Computed values

cubic gadolinium boride GdB$_6$ [Pm$\bar{3}$m] was studied in r²SCAN+rVV10, where its spin moment of Gd equals 6.97 μB. In the lab, it shows an ordered moment of 6.9 μB (for Gd, neutron diffraction). Within LAK, tetragonal GdC$_2$ is found to have a spin moment of Gd of 6.98 μB. Within optB86b-vdW, orthorhombic barium gadolinium indium selenide Ba$_2$GdInSe$_5$ [Cmc2$_1$] is found to have a spin moment of Gd of 6.89 μB. α-Gd was studied in RPBE, where its spin moment of Gd equals 7.41 μB. Measurements on Gd (P63/mmc) find an ordered moment of 6.44 μB (single crystal, for Gd, local 4f moment by spin density integration, below saturation at unstated measurement temperature, excludes conduction electron polarization, polarized neutron diffraction). orthorhombic cesium gadolinium cadmium selenide CsGdCdSe$_3$ [Cmcm] was studied in r²SCANh, where its spin moment of Gd equals 7.02 μB. GdSi [Pnma] was studied in vdW-DF3-opt2, where its spin moment of Gd equals 7.03 μB. GdRh [Pm-3m] was studied in optB88-vdW, where its spin moment of Gd equals 6.95 μB and its spin moment of Rh equals 0.07 μB. Within PBE+U, rhombohedral GdFe$_3$B$_4$O$_{12}$ [R32] is found to have a spin moment of Gd of 6.83 μB and a spin moment of Fe of 3.95 μB. Within PBE+D3, GdVO4 [I41/amd] is found to have a spin moment of Gd of 6.82 μB. GdRh2 [Fd-3m] was studied in r²SCAN0, where its spin moment of Gd equals 7.18 μB. Within vdW-DF3-opt2, tetragonal intermetallic GdAg$_2$ [I4/mmm] is found to have a spin moment of Gd of 6.98 μB. monoclinic GdCd$_4$O$_{10}$B$_3$ [Cm] was studied in BEEF-vdW, where its spin moment of Gd equals 6.81 μB.